Calculated properties

According to PET-MAD-S 1.6 (machine-learned potential), cubic germanium(II) selenide has a G_VRH of 37.16 GPa, an E_VRH of 91.88 GPa, a single-crystal elastic constant C11 of 154.5 GPa, a single-crystal elastic constant C12 of 9.89 GPa, a single-crystal elastic constant C44 of 22.98 GPa and an isotropic Poisson ratio (VRH) of 0.236.

According to MACE-MPA-0 (machine-learned potential), chromium vanadium oxide (CrVO3) (space group R32, #155) has a G_VRH of 77.60 GPa, an E_VRH of 206.7 GPa, an isotropic Poisson ratio (VRH) of 0.332, a longitudinal sound velocity vl (polycrystalline) of 8.029 km s⁻¹, a transverse sound velocity vt of the polycrystalline aggregate of 4.028 km s⁻¹ and a θD^el of 614.6 K.

At the MACE-MPA-0 (machine-learned potential) level, Fe3Co4Pd5 (space group Pmmm) shows a G_VRH of 81.67 GPa, an E_VRH of 211.5 GPa, an isotropic Poisson ratio (VRH) of 0.295, a longitudinal sound velocity vl (polycrystalline) of 5.384 km s⁻¹, a transverse sound velocity vt of the polycrystalline aggregate of 2.905 km s⁻¹ and a θD^el of 406.7 K.

At the rigid-ion Morse (force field) level, barium tin zirconium oxide (Ba2SnZrO6) (space group P4/mmm, #123) shows a G_VRH of 99.09 GPa, an E_VRH of 248.2 GPa, a single-crystal elastic constant C11 of 324.9 GPa, a single-crystal elastic constant C12 of 88.78 GPa, a single-crystal elastic constant C13 of 90.35 GPa and a single-crystal elastic constant C33 of 315.0 GPa.

According to PET-OMat-S (machine-learned potential), hafnium zirconium vanadium nitride (HfZrVN3) (space group P3m1, #156) has a G_VRH of 131.6 GPa, an E_VRH of 332.1 GPa, a single-crystal elastic constant C11 of 384.4 GPa, a single-crystal elastic constant C12 of 139.7 GPa, a single-crystal elastic constant C13 of 165.3 GPa and a single-crystal elastic constant C33 of 384.5 GPa.

At the DFT-LDA level, Ga2PSb (space group P-4m2, #115) shows a G_VRH of 42.06 GPa, an E_VRH of 104.9 GPa, a single-crystal elastic constant C11 of 133.0 GPa, a single-crystal elastic constant C12 of 25.31 GPa, a single-crystal elastic constant C13 of 48.54 GPa and a single-crystal elastic constant C33 of 111.4 GPa.

At the PET-OMat-S (machine-learned potential) level, gamma′-Co3Nb (at 7.5 gigapascals) shows a G_VRH of 125.0 GPa, an E_VRH of 320.3 GPa, a single-crystal elastic constant C11 of 348.9 GPa, a single-crystal elastic constant C12 of 192.4 GPa, a single-crystal elastic constant C44 of 171.0 GPa and an isotropic Poisson ratio (VRH) of 0.282.

According to PET-OMAD-S (machine-learned potential), GeLu2Ru2Si (space group Pmn2_1, #31) has a G_VRH of 59.22 GPa and an E_VRH of 154.9 GPa.

According to SevenNet-l3i5 (machine-learned potential), C2PbSi (space group R3m, #160) (lattice parameters set to SnSiC2 values) has a G_VRH of 74.28 GPa, an E_VRH of 198.1 GPa, a single-crystal elastic constant C11 of 304.0 GPa, a single-crystal elastic constant C12 of 116.5 GPa, a single-crystal elastic constant C13 of 145.9 GPa and a single-crystal elastic constant C33 of 376.7 GPa.

At the PET-MAD-S 1.6 (machine-learned potential) level, In2YAlN4 (space group P3m1) shows a G_VRH of 46.74 GPa, an E_VRH of 126.1 GPa, a single-crystal elastic constant C11 of 211.3 GPa, a single-crystal elastic constant C12 of 97.92 GPa, a single-crystal elastic constant C13 of 100.5 GPa and a single-crystal elastic constant C33 of 229.3 GPa.

At the PET-OMat-S (machine-learned potential) level, Ge3N8Si2Sn (space group Pm, #6) shows a G_VRH of 72.89 GPa and an E_VRH of 186.3 GPa.

At the rigid-ion Morse (force field) level, GeO7Si2Zn (space group C2, #5) shows a G_VRH of 80.68 GPa and an E_VRH of 210.5 GPa.

According to DFT (PBEsol), Hg4Se3Te (space group P-43m, #215) has a G_VRH of 13.65 GPa, an E_VRH of 37.45 GPa, a single-crystal elastic constant C11 of 58.56 GPa, a single-crystal elastic constant C12 of 43.63 GPa, a single-crystal elastic constant C44 of 20.43 GPa and an isotropic Poisson ratio (VRH) of 0.372.

At the optB88-vdW level, AgLi5O2S (space group P4/mmm, #123) shows a G_VRH of 20.00 GPa, an E_VRH of 53.01 GPa, a single-crystal elastic constant C11 of 95.92 GPa, a single-crystal elastic constant C12 of 11.78 GPa and a single-crystal elastic constant C13 of 35.82 GPa.

At the PET-OMat-S (machine-learned potential) level, hafnium chromium nitride (HfCrN2) (space group P4/mmm, #123) shows a G_VRH of 128.8 GPa, an E_VRH of 323.2 GPa, a single-crystal elastic constant C11 of 402.2 GPa, a single-crystal elastic constant C12 of 149.7 GPa, a single-crystal elastic constant C13 of 104.7 GPa and a single-crystal elastic constant C33 of 457.6 GPa.

According to GFN1-xTB (tight binding), indium gallium aluminum phosphide (In2GaAl3P6) (space group Cm, #8) has a G_VRH of 32.53 GPa and an E_VRH of 84.47 GPa.

At the DFT (PBE) level, barium titanium tin oxide (Ba2TiSnO6) (space group Fm-3m, #225) shows a G_VRH of 94.29 GPa, an E_VRH of 233.4 GPa, a single-crystal elastic constant C11 of 262.2 GPa, a single-crystal elastic constant C12 of 91.42 GPa and a single-crystal elastic constant C44 of 100.8 GPa.

At the PET-OMat-S (machine-learned potential) level, zinc-blende ZnS shows a G_VRH of 33.59 GPa, an E_VRH of 86.77 GPa, a single-crystal elastic constant C11 of 97.06 GPa, a single-crystal elastic constant C12 of 55.66 GPa, a single-crystal elastic constant C44 of 46.46 GPa and an isotropic Poisson ratio (VRH) of 0.292. Experiment gives it a shear modulus of 31.8 GPa (β, polycrystal), a Young's modulus of 74 GPa (polycrystal, standard CVD), a C11 of 98.1 GPa (zinc blende), a C12 of 64.6 GPa (sphalerite, single crystal, 298 K), a C44 of 46.13 GPa (β, single crystal) and a Poisson's ratio of 0.318 (isotropic average of measured elastic constants).

According to DFT-LDA, lunar caustic (space group R-3c, #167) (lattice parameters set to NaNO3 values) has a G_VRH of 10.91 GPa, an E_VRH of 31.24 GPa, a single-crystal elastic constant C11 of 123.1 GPa, a single-crystal elastic constant C12 of 93.03 GPa and a single-crystal elastic constant C13 of 72.58 GPa.

According to MACE-MPA-0 (machine-learned potential), Be3ZnO4 (space group Amm2) has a G_VRH of 72.37 GPa and an E_VRH of 188.3 GPa.

At the SevenNet-l3i5+D3(BJ) (machine-learned potential) level, As2Ga5P2Sb (space group Imm2, #44) shows a G_VRH of 29.70 GPa, an E_VRH of 77.70 GPa, an isotropic Poisson ratio (VRH) of 0.308, a Vickers hardness (empirical model) of 4.485 GPa, a longitudinal sound velocity vl (polycrystalline) of 4.632 km s⁻¹ and a transverse sound velocity vt of the polycrystalline aggregate of 2.440 km s⁻¹.

According to DFT (PBEsol), cadmium zinc tungsten oxide (CdZnW2O8) (space group P2, #3) has a G_VRH of 42.30 GPa, an E_VRH of 115.2 GPa, an isotropic Poisson ratio (VRH) of 0.362, a longitudinal sound velocity vl (polycrystalline) of 4.973 km s⁻¹ and a transverse sound velocity vt of the polycrystalline aggregate of 2.313 km s⁻¹.

According to MACE-MPA-0 (machine-learned potential), lithium lanthanum cadmium phosphide (LiLaCdP2) (space group Pmmm, #47) has a G_VRH of 26.52 GPa and an E_VRH of 69.60 GPa.

At the Stillinger-Weber (force field) level, Hg4SeTe3 (space group P-43m, #215) shows a G_VRH of 15.23 GPa, an E_VRH of 41.01 GPa, a single-crystal elastic constant C11 of 59.55 GPa, a single-crystal elastic constant C12 of 36.82 GPa, a single-crystal elastic constant C44 of 18.53 GPa and an isotropic Poisson ratio (VRH) of 0.346.

According to rigid-ion Morse (force field), strontium tin titanium oxide (Sr3SnTi2O9) (space group P4/mmm, #123) has a G_VRH of 96.05 GPa, an E_VRH of 240.9 GPa, a single-crystal elastic constant C11 of 265.5 GPa, a single-crystal elastic constant C12 of 109.1 GPa, a single-crystal elastic constant C13 of 112.2 GPa and a single-crystal elastic constant C33 of 272.1 GPa.

According to DFT (PBE), AsGa3PSb (space group Imm2, #44) has a G_VRH of 37.41 GPa, an E_VRH of 92.29 GPa, an isotropic Poisson ratio (VRH) of 0.234, a Vickers hardness (empirical model) of 5.648 GPa, a longitudinal sound velocity vl (polycrystalline) of 4.687 km s⁻¹ and a transverse sound velocity vt of the polycrystalline aggregate of 2.763 km s⁻¹.

According to SevenNet-0 (machine-learned potential), Sn3Si2 (space group Cm) has a G_VRH of 16.46 GPa, an E_VRH of 44.59 GPa, an isotropic Poisson ratio (VRH) of 0.355, a Vickers hardness (empirical model) of 2.485 GPa, a longitudinal sound velocity vl (polycrystalline) of 3.948 km s⁻¹ and a transverse sound velocity vt of the polycrystalline aggregate of 1.873 km s⁻¹.

According to PET-OMat-S (machine-learned potential), HfN8Si5 (space group R-3m, #166) has a G_VRH of 192.8 GPa, an E_VRH of 459.5 GPa, a single-crystal elastic constant C11 of 555.8 GPa, a single-crystal elastic constant C12 of 114.5 GPa, a single-crystal elastic constant C13 of 105.3 GPa and a single-crystal elastic constant C33 of 477.0 GPa.

According to PET-OMat-S (machine-learned potential), CsCl-type RuZr has a G_VRH of 80.87 GPa, an E_VRH of 211.1 GPa, a single-crystal elastic constant C11 of 343.5 GPa, a single-crystal elastic constant C12 of 98.82 GPa, a single-crystal elastic constant C44 of 60.93 GPa and an isotropic Poisson ratio (VRH) of 0.305.

At the rev-vdW-DF2 level, cubic perovskite O3SrTa shows a G_VRH of 88.48 GPa, an E_VRH of 230.0 GPa, a single-crystal elastic constant C11 of 391.0 GPa, a single-crystal elastic constant C12 of 91.93 GPa, a single-crystal elastic constant C44 of 61.38 GPa and an isotropic Poisson ratio (VRH) of 0.300.

According to SevenNet-l3i5 (machine-learned potential), Sr2H2ClBr (space group P4mm) has a G_VRH of 17.16 GPa, an E_VRH of 43.54 GPa, a single-crystal elastic constant C11 of 67.80 GPa, a single-crystal elastic constant C12 of 21.08 GPa, a single-crystal elastic constant C13 of 24.39 GPa and a single-crystal elastic constant C33 of 30.01 GPa.

According to DFT (PBE), alpha-quartz silicon(IV) oxide (space group P3_221, #154) has a G_VRH of 42.20 GPa, an E_VRH of 87.38 GPa, a single-crystal elastic constant C11 of 81.94 GPa, a single-crystal elastic constant C12 of -1.20 GPa and a single-crystal elastic constant C13 of 8.32 GPa. As measured, it has a shear modulus of 45 GPa (quartz, isotropic polycrystalline average), a Young's modulus of 76 GPa (quartz, single crystal, whisker, along whisker axis), a C11 of 86.8 GPa (296 K, ultrasonic pulse-echo), a C12 of 6.7 GPa (α-quartz, single crystal, approximately constant field) and a C13 of 11.9 GPa (α-quartz, 298 K, constant electric field).